DFT results

1. CoNiIrSi6 in Imm2: PET-OMat-S (machine-learned potential) formation energy -0.44 eV/atom
2. tetragonal InTe in I4/mcm: r2SCAN (remark: doubtful: it includes the strain energy of another functional's geometry) formation energy -0.38 eV/atom [experiment: formation enthalpy = -17.2 kcal/mol (298 K)]
3. InGaPSb in Cm: PBEsol formation energy -0.13 eV/atom
4. TlIn2SbS4 in I-42m: PBE formation energy -0.19 eV/atom
5. fluorite-type PtAl2 in Fm-3m: PBE formation energy -0.88 eV/atom [experiment: formation enthalpy = -252 kJ/mol, or -0.8706 eV/atom (quoted from the de Boer and Pretorius compilations)]
6. beta-PbO: r2SCAN (remark: doubtful: it includes the strain energy of another functional's geometry) formation energy -1.32 eV/atom [experiment: formation enthalpy = -217 kJ/mol (yellow, 298 K)]
7. LuAlO3 in R3c: AM05 formation energy -3.30 eV/atom
8. HfTi2N3 (hafnium titanium nitride) in P-3m1: PBE formation energy -1.71 eV/atom